DFT results

cubic MnZrF6 [Fm-3m], +1% biaxial strain in the (001) plane, other dimensions held by PBEsol+U -> net spin moment 0.62 μ_B/atom
MnFeZn2 [Fm-3m] by DFT (PBEsol) -> theoretical energy band gap 0.00 eV
NiRuLa [#74] by DFT (r2SCAN) -> E$_{form}$ -0.24 eV atom⁻¹
ordered BaMg$_{0.5}$Cd$_{1.5}$Sb$_{2}$ [#21] by hybrid DFT (HSE06) -> volume per atom 31.0 Å^3/atom
quaternary Heusler SnNiCoMn [#216] by LDA+SOC -> net spin moment 1.16 μ_B/atom; vs lab value: saturation moment per atom 1.2 μB (5 K, magnetisation isotherm to 50 kOe)
ordered Ta$_{0.5}$Nb$_{0.5}$N [#25] by hybrid DFT (HSE06) (remark: doubtful: it includes the strain energy of another functional's geometry) -> E$_{form}$ -1.29 eV atom⁻¹
chromium monosulfide (CrS) [#194] by BEEF-vdW (remark: not the ground state; doubtful) -> Fermi velocity averaged over the Fermi surface 3.291 10⁵ m/s
SnSr$_{3}$S$_{4}$ [#25], external pressure of 6 GPa by DFT (r2SCAN) -> volume per atom 24.6 Å^3/atom
P$_{2}$Se [#11] by r²SCAN+D3(BJ) (remark: without LO-TO splitting) -> ω$_{max}$(Γ) 462 cm-1
ordered Cd$_{0.5}$Zn$_{0.5}$Se$_{0.5}$Te$_{0.5}$ [#24], external pressure of 8 GPa by PET-OMAD-S (machine-learned potential) -> minimum optical phonon frequency ω$_{min}$ at the Γ point (imaginary modes negative) 13.63 cm-1
Pb$_{3}$SnS$_{8}$ [#148] by DFT (PBEsol) -> G$_{H}$ 7.70 GPa, VRH Young's modulus 21.87 GPa, max. Γ phonon freq. (computed cell) 479.2 cm-1, Voigt-Reuss-Hill Poisson ratio ν$_{VRH}$ 0.419, v$_{L}$ (polycrystal) 3.260 km/s, transverse wave speed c$_{T}$ in a polycrystalline solid 1.214 km/s
ordered Si$_{0.25}$Ge$_{0.75}$O$_{2}$ [#81], (001) biaxial strain, ε = -2.4% by rigid-ion Morse (force field) -> minimum optical phonon frequency ω$_{min}$ at the Γ point (imaginary modes negative) -29.40 cm-1
CsNaSe [P-6m2] by MS-B86bl -> m$_{e}$* 0.31 m_0
ordered NaCd$_{0.5}$Zn$_{1.5}$Al$_{0.5}$Ga$_{0.5}$Se$_{4}$ [#1] by DFT (PBEsol) (remark: without LO-TO splitting) -> ω$_{max}$(Γ) 361 cm-1
ordered GeS$_{1.5}$Se$_{0.5}$ [#6], same cell size and shape as Hf$_{2}$S$_{3}$Se by DFT (LDA) -> theoretical min. direct gap 0.287 eV
beta-lithium aluminide, (110) biaxial strain, ε = +2.25% by DFT (r2SCAN) -> ρ 1.698 g/cm³, nearest-neighbor distance averaged over all atoms 2.754 Å, minimum distance from Al to its nearest neighbors 2.754 Å, maximum first-shell Al–neighbour separation r$_{max}$ 2.812 Å, lattice strain perpendicular to the (110) planes -0.515 %; vs lab value: unstrained LiAl (δ, cubic, Fd-3m): density 1.725 g/cm³
ordered WReS$_{3.5}$Se$_{0.5}$ [#156] by rVV10 -> density of electronic states g(E) within roughly 0.4 eV on either side of the Fermi level 0.511 states/eV per atom, G$_{H}$ 28.88 GPa, VRH Young's modulus 72.29 GPa, elastic stiffness c11 136.8 GPa, elastic stiffness c12 27.70 GPa, elastic stiffness c13 22.05 GPa
FeCaF$_{6}$ [#148] by DFT (PBEsol) -> E$_{form}$ -2.67 eV atom⁻¹
CoCuAl2 [Fm-3m] by hybrid DFT (HSE06) -> K$_{0}$ 161 GPa
CdCu$_{2}$SiSSe$_{3}$ [#8], +1.6% strain applied along the [100] axis by DFT (LDA) (remark: without LO-TO splitting) -> ω$_{max}$(Γ) 459 cm-1
PdNiPt$_{8}$ [#83] by WC -> net spin moment 0.16 μ_B/atom
Rb2In4IClBr4 [Cmmm] by DFT (PBEsol) -> volume per atom 36.9 Å^3/atom
Zn6TiO8 [Fm-3m], -0.75% uniaxial strain along [111] by rigid-ion Morse (force field) -> volume per atom 9.8 Å^3/atom
lithium niobate-type magnesium metatitanate, -1% strain applied along the [11$\bar{2}$0] axis by DFT (PBEsol) -> volume per atom 10.1 Å^3/atom; vs lab value: unstrained MgTiO3 (R-3): volume 10.26 Å³/atom (diffraction)
AgSnSb [#129] by PBEsol+D3(BJ) (remark: doubtful: it includes the strain energy of another functional's geometry) -> E$_{form}$ 0.09 eV atom⁻¹
Ti2Ga [I4/mmm] by hybrid DFT (HSE06) -> theoretical energy band gap 0.00 eV
ordered K$_{0.5}$Rb$_{0.5}$AlS$_{2}$ [#6] by WC -> volume per atom 30.3 Å^3/atom
SnGe6Pb [R3m] by LAK (remark: doubtful: it includes the strain energy of another functional's geometry) -> E$_{form}$ 0.17 eV atom⁻¹
NbZr$_{2}$B$_{6}$ [#191] by DFT (PBEsol) -> volume per atom 9.7 Å^3/atom
AgCoTi$_{4}$ [#123] by PBEsol+SOC -> density of electronic states g(E) within roughly 0.2 eV on either side of the Fermi level 0.668 states/eV per atom, maximum spin magnetic moment on a single atom 0.517 Bohr magnetons, magnitude of the largest atomic orbital magnetic moment 0.019 Bohr magnetons
Mg3ZrIr4 [P4/mmm], on the lattice of Mg3TaIr4 by rev-vdW-DF2 -> theoretical energy band gap 0.00 eV
Si5GeSn4 [I-4m2], at 8 GPa by PET-OMat-S (machine-learned potential) -> volume per atom 23.9 Å^3/atom